W2CoCu (Pmm2) | AM05 | atomic volume: 13 Å³/atom
trigonal In6N3PAs2 (P31m, trigonal), pressure: 2 GPa | r2SCAN | atomic volume: 21 Å³/atom
rhombohedral Ba2AuO2Cl (R-3m, rhombohedral), +2% isotropic strain within the (11-20) plane | PBEsol | atomic volume: 26 Å³/atom
orthorhombic Mo3Cr (Immm, orthorhombic) | r2SCAN | atomic volume: 15 Å³/atom
tetragonal SrCaO2 (I4_1/amd, tetragonal) | vdW-DF-C09 | atomic volume: 15 Å³/atom
monoclinic SnPb4SeTe4 (C2/m, monoclinic), +1% uniaxial deformation along [001] | HSE06 | atomic volume: 33 Å³/atom
SrHgIn2Ge (I4mm), -2.4% biaxial strain in the (110) plane | HSE06 | atomic volume: 26 Å³/atom
trigonal Zn2SSe (P3m1, trigonal) | r2SCAN | atomic volume: 21 Å³/atom
L21 NbFe2Al, +1% isotropic strain within the (110) plane | SevenNet-l3i5 (machine-learned potential) | atomic volume: 13 Å³/atom
tetragonal LaAu2Zn2 (I4/mmm, tetragonal), +1% uniaxial deformation along [001] | HSE06 | atomic volume: 21 Å³/atom
AuO2F6 (P-1) | HSE06+D3(BJ) | atomic volume: 14 Å³/atom [experiment: volume = 13.06 Å³/atom (diffraction)]
CdZn3Se3Te (P3m1), -0.75% uniaxial strain along [11-20] | r2SCAN | atomic volume: 26 Å³/atom